Simulation summary

ordered Sc0.6Al0.4N (space group R-3m), +1.5% strain applied along the [11-20] axis
functional: PET-OMat-S (machine-learned potential)
cell volume per atom: 10.4 Å3/atom

S2Se2SnV (space group P3m1), (0001) plane strained biaxially by -0.8%
functional: r2SCAN+D3(BJ)
cell volume per atom: 21.8 Å3/atom

Co3GeSi2Ti3 (space group P-62m)
functional: PBEsol
cell volume per atom: 12.9 Å3/atom

SSeW (space group P-6m2), (0001) plane strained biaxially by +1.5%
functional: PBE+D3(BJ)
cell volume per atom: 19.0 Å3/atom

Ni2PdPtSi4 (space group Pm)
functional: PBEsol
cell volume per atom: 13.3 Å3/atom

O2SnZn (space group I4mm)
functional: PBE+D3(BJ)
cell volume per atom: 16.6 Å3/atom

Co2PtSi6 (space group Immm)
functional: PBEsol
cell volume per atom: 13.5 Å3/atom

GeLi2O3 (space group Cmc2_1)
functional: PET-OMat-S+D3(BJ) (machine-learned potential)
cell volume per atom: 10.6 Å3/atom
experiment: volume = 10.66 Å³/atom (diffraction)

zinc-blende CSn
functional: PBE
cell volume per atom: 16.4 Å3/atom

Na3MgYSe4 (space group P-43m)
functional: PBE
cell volume per atom: 29.3 Å3/atom

tetragonal EuO3Ti
functional: MACE-MPA-0 (machine-learned potential)
cell volume per atom: 12.2 Å3/atom
experiment: EuO3Ti (Pm-3m): volume = 11.91 Å³/atom (diffraction)

ordered Sn0.75Si1.25GeC (space group P3m1)
functional: PET-OMAD-S (machine-learned potential)
cell volume per atom: 17.4 Å3/atom

Ir3Ge7-type Mo3Sb7, +1% strain applied along the [111] axis
functional: PET-OMAD-S (machine-learned potential)
cell volume per atom: 21.6 Å3/atom

MgAg2FeF7 (space group Ima2)
functional: PBE+U
cell volume per atom: 13.8 Å3/atom

Ga2In3Pt3 (space group Pmm2)
functional: PET-OMat-S (machine-learned potential)
cell volume per atom: 20.5 Å3/atom

AuScCl4 (space group C2/m)
functional: PET-MAD-S 1.6+D3(BJ) (machine-learned potential)
cell volume per atom: 24.9 Å3/atom

As2CrKO7 (space group C2)
functional: PBEsol
cell volume per atom: 17.7 Å3/atom

S4Se2Sn3 (space group P3m1)
functional: LDA
cell volume per atom: 22.7 Å3/atom

Pb2Si (space group Imm2)
functional: r2SCAN
cell volume per atom: 33.6 Å3/atom

bcc Na
functional: TPSS
cell volume per atom: 37.9 Å3/atom
experiment: volume = 37.71 Å³/atom (5 K, diffraction)

Mg3Se2Te (space group P3m1)
functional: LDA
cell volume per atom: 28.2 Å3/atom

Ge2Sc2Te5 (space group P-3m1), -3% strain applied along the [1-100] axis
functional: rev-vdW-DF2
cell volume per atom: 28.1 Å3/atom

cubic F3RbZn, (110) plane strained biaxially by +1%
functional: PBEsol
cell volume per atom: 14.0 Å3/atom
experiment: unstrained F3RbZn (P63/mmc): volume = 14.50 Å³/atom (diffraction)

rhombohedral boron subnitride B13N2, at 4 GPa
functional: PBEsol
cell volume per atom: 7.0 Å3/atom
experiment: B13N2 (R-3m) at ambient pressure: volume = 7.00 Å³/atom (297 K, diffraction)